Simulation summary

As measured, SnPt3 (Pm-3m) has a formation enthalpy of -200.8 kJ/mol (298 K, direct calorimetry). Within DFT-PBE, Cu3Au-type SnPt3 is found to have a formation energy of -0.4 eV/atom.
Ti2V6C5 [R-3m] was studied in DFT-PBE, where its formation energy equals -0.6 eV/atom.
Within PET-OMAD-S (machine-learned potential), ordered In0.75Ga0.25P0.25As0.75 [Pm] is found to have a formation energy of -0.2 eV/atom.
Within DFT (LDA), InBP2 [R3m] is found to have a formation energy of 0.1 eV/atom.
AlTaO4 [I41/amd] was studied in DFT-PBEsol, where its formation energy equals -2.9 eV/atom.
Ni4MnGe3 [I4/mmm] was studied in SevenNet-0 (machine-learned potential), where its formation energy equals -0.1 eV/atom.
Within PET-MAD-S 1.6 (machine-learned potential), NbMo [Imma] is found to have a formation energy of -0.1 eV/atom.
Ca4ZnO5 [I4/m] was studied in revPBE, where its formation energy equals -2.6 eV/atom.
Within DFT (LDA), ScGaO3 [C2/c] (remark: doubtful: it includes the strain energy of another functional's geometry) is found to have a formation energy of -2.8 eV/atom.
Tl2Ga2P2SbAs [Pmm2] was studied in DFT-PBE, where its formation energy equals 0.0 eV/atom.
Ru2PtAgAl2 [P4mm] was studied in DFT-PBE, where its formation energy equals -0.3 eV/atom.
LiMg6FeO8 [P4/mmm] was studied in DFT-PBE, where its formation energy equals -2.4 eV/atom.
In experiments on AgZn (Pm-3m), the formation enthalpy is -13 kJ/mol. Within MACE-MPA-0 (machine-learned potential), AgZn [R-3m] is found to have a formation energy of 0.0 eV/atom.
Within DFT-PBE, Fe2PtNi5 [P4/mmm] (remark: doubtful: it includes the strain energy of another functional's geometry) is found to have a formation energy of -0.1 eV/atom.
WGeO4 [P4/mmm] was studied in DFT-PBE, where its formation energy equals -1.4 eV/atom.
Within PBE+D3(BJ), HfSnSSe3 [P3m1] is found to have a formation energy of -0.9 eV/atom.